DFT results

1. Hf4VMoN4 [Cm]: GGA-PBEsol density of states within about 0.2 eV of the Fermi energy 0.405 states/eV per atom
2. GaBN2 [P-4m2]: GW (G0W0 from HSE06) theoretical minimum direct band gap 5.372 eV
3. LiAgSi2 [P-6m2]: GGA-PBEsol mass density 2.374 g cm⁻³, average distance from each atom to its closest neighbor 2.336 Å, a 4.501 Å, lattice constant c 6.817 Å, avg. 1NN shell distance (Si site) 2.089 Å
4. Zr3Ni4Ge4 [Immm], sheared by +1.5% between the [100] and [010] axes: GGA-PBEsol density of states within about 0.4 eV of the Fermi energy 0.439 states/eV per atom, strain-induced change in total energy 1.226 meV/atom, shear stress σs 1.770 GPa
5. zinc-blende GaN [F-43m], +1.6% uniaxial strain along [110]: CAM-B3LYP theoretical energy gap 6.0 eV [observed: unstrained GaN (cubic, F-43m): band gap = 3.3 eV]
6. Y6ScAlN8 [P2/m]: HSE06 hybrid DFT theoretical minimum direct band gap 1.187 eV, optical transition energy (median) 6.826 eV
7. SrZrSbPO8 [Cm], at the lattice parameters of SrZrSbAsO8: DD-RSH-CAM theoretical minimum direct band gap 7.027 eV
8. cadmium ferrite [Imma]: HSE06 hybrid DFT theoretical minimum direct band gap 2.592 eV, G_VRH 66.14 GPa, Young's modulus (Voigt–Reuss–Hill average) 176.5 GPa, maximum local spin moment 4.123 μ_B, νH 0.334, polycrystalline P-wave velocity 6.727 km/s [observed: CdFe2O4 (alloy, Fd-3m): smallest direct gap = 2.1 eV (film, 130 nm, optical absorption)]